DFT results

DFT-HSE06 predicts that Ca2RuO4 (Cmce) (pressurized to 8 GPa) has a largest spin moment on one atom of 1.504 μB. When Ca2RuO4 (S-Pbca (insulating)) at ambient pressure is measured, the ordered moment is 1.3 μB (for Ru, neutron powder diffraction). PET-MAD-S 1.6 (machine-learned potential) gives Sn2Pb3Si3 (Amm2) ((001)-plane biaxial strain: +0.75%) a volume of 31.5 Å³ per atom. PBEsol+DMFT predicts that VCo2PdN (P4/mmm) has a largest lasting moment of a d shell in the paramagnet of 0.645 μB, a largest instantaneous moment of a d shell of 1.912 μB and a mass enhancement of the quasiparticles of 1.990. DFT-r2SCAN predicts that Hf4GaGeB2 (P-6m2) (on the lattice of Hf4GaGeC2) has a computed band gap of 0.00 eV. MACE-MPA-0 (machine-learned potential) predicts that Pt6Mn5Ru (C2/m) (remark: not the ground state) has a volume of 14.9 Å³ per atom. DFT-r2SCAN predicts that PdCuAsO (P4/nmm) has a lattice constant a of 3.917 Å, a lattice constant c of 8.606 Å, a density of 6.561 g/cm³, a mean distance to the nearest neighbour of 2.227 Å, a shortest distance from O to its first shell of neighbours of 1.982 Å and a longest distance from O to its first shell of neighbours of 1.982 Å. DFT-PBEsol gives BaSnCl4 (P4/mmm) a bulk modulus of 39 GPa. PET-OMAD-S (machine-learned potential) predicts that As3Al5N7P (P3m1) has a volume of 14.2 Å³ per atom. DFT-HSE06 gives FeNi7B4 (Cmm2) (applied [001]–[010] shear of +3%) (remark: doubtful) an energy relative to the unstrained cell of 2.613 meV/atom and a shear stress of 3.173 GPa. MACE-MPA-0 (machine-learned potential) gives HfRh4Ag2Si (P4/mmm) a formation energy of -0.40 eV per atom. Tersoff (force field) gives beta-BeO (uniaxially strained by -2% along [100]) (remark: doubtful: the cell isn't fully relaxed) a volume of 7.9 Å³ per atom. Measurements on unstrained BeO (P42/mnm) find a volume of 6.97 Å³/atom (diffraction). DFT (LDA) gives beta-O (R-3m) (+1% biaxial strain in the (0001) plane) (remark: doubtful) a hole mass (harmonic mean over directions) of 3.124 m_e. HSE06+D3 gives β-GaSe (P63/mmc) (-2% uniaxial strain along [11-20]) a computed band gap of 2.11 eV. In the lab, unstrained GaSe (P63/mmc) shows a band gap of 1.98 eV (295 K, optical absorption). rVV10 gives Nb2Pt2Se5Te3 (P3m1) a formation energy of -0.42 eV per atom. DFT-HSE06 gives Ba2SrO3 (C2/m) (C2/m ordering) a computed band gap of 3.69 eV. DFT-r2SCAN predicts that Ta4V5 (I4/mmm) has a formation energy of 0.04 eV per atom. DFT-PBEsol predicts that ScCo2Ga2 (I4/mmm) has a density of states within about 0.2 eV of the Fermi level of 0.854 states/eV per atom. DFT-HSE06 predicts that Sc4RuNi2Zn (R-3m) has a formation energy of -0.55 eV per atom. DFT-r2SCAN gives SrTiO3 (R-3c) a formation energy of -3.46 eV per atom. In the lab, SrTiO3 (Pm-3m) shows a formation enthalpy of -1680.7 kJ/mol (298 K). DFT-PBEsol gives ordered Mo2Si0.5Ge0.5 (Pmc2_1) an elastic Debye temperature of 349.6 K. SCAN+rVV10 predicts that NiGe (C2/m) has a formation energy of -0.24 eV per atom. r2SCAN+D3(BJ) gives Bi3S3O2 (I4/mmm) a lattice constant a of 3.935 Å, a lattice constant c of 42.39 Å, a density of 7.639 g/cm³ and a mean distance to the nearest neighbour of 2.402 Å. In the lab, Bi3S3O2 (I4/mmm) shows a = 3.967, c = 41.285 Å (diffraction). PBEsol+DMFT gives Pt2CoAl3 (P4/mmm) a largest lasting moment of a d shell in the paramagnet of 0.248 μB, a largest instantaneous moment of a d shell of 1.323 μB and a mass enhancement of the quasiparticles of 1.243. WC gives Ba2IrZnO6 (Fm-3m) a formation energy of -1.83 eV per atom.